First-principles data

Al3 Cl13 Cs4 (R3) / r²SCAN+rVV10 / calculated Eg 5.37 eV
As3 Ba1 Na1 Zn3 (P4/nmm) / r²SCAN / total magnetic moment per atom 0.00 μ_B/atom
B1 C3 K1 N3 (P-31m) / r²SCAN / calculated minimum direct band gap 4.95 eV
Ba3 C2 Ge4 (Ibam) / r²SCAN+rVV10 / K0 39 GPa
Bi2 Pb1 Pd1 (Cmce) / r²SCAN / total magnetic moment per atom 0.00 μ_B/atom
RbNa2SbS4 (I-42m) / r²SCAN+rVV10 / average volume per atom 27.8 Å^3/atom
Hf1 O6 Sr2 Th1 (P2_1/c) / r²SCAN / density 7.41 g cm⁻³ / formation energy ΔEcp relative to the most competing phases 64 meV/atom / energy of cohesion 6.91 eV/atom
Co1 Hf4 Ni1 (I422) / r²SCAN / K0 130 GPa
MgNi2Si (Pmmn) / GGA-PBE / density 5.13 g cm⁻³ / formation energy ΔEcp relative to the most competing phases 114 meV/atom / energy of cohesion 4.29 eV/atom / DOS at the Fermi level 0.50 per eV per atom
Ga1 Mn3 O8 Tl1 (R-3m) / r²SCAN+rVV10 / formation enthalpy -1.90 eV/atom
B2 Be1 Re4 W2 (Pbcn) / r²SCAN / formation enthalpy -0.28 eV/atom
Cr1 Eu1 O2 (P4/mmm) / r²SCAN / maximum local magnetic moment 6.55 μ_B / magnetisation μ0M 0.00 T / Fermi-level spin polarization magnitude 0.0 % / energy change from FM to the most stable non-FM ordering -175 meV per magnetic atom
F6 K1 Na1 Ni2 (Fm-3m) / GGA-PBE / density 3.75 g cm⁻³ / formation energy ΔEcp relative to the most competing phases 29 meV/atom / energy of cohesion 3.99 eV/atom
Rh1 S6 Sn2 Tl1 (P-31m) / HSE / calculated minimum direct band gap 2.19 eV
disilicon dinitride oxide (Pnma) / r²SCAN / formation enthalpy -1.78 eV/atom [experiment: Si2ON2 (sinoite, Cmc21): formation enthalpy -925 kJ/mol (298.15 K)]
lithium gallium telluride (Pna2_1) / HSE / calculated Eg 2.42 eV [experiment: LiGaTe2 (I-42d): band gap 2.41 eV]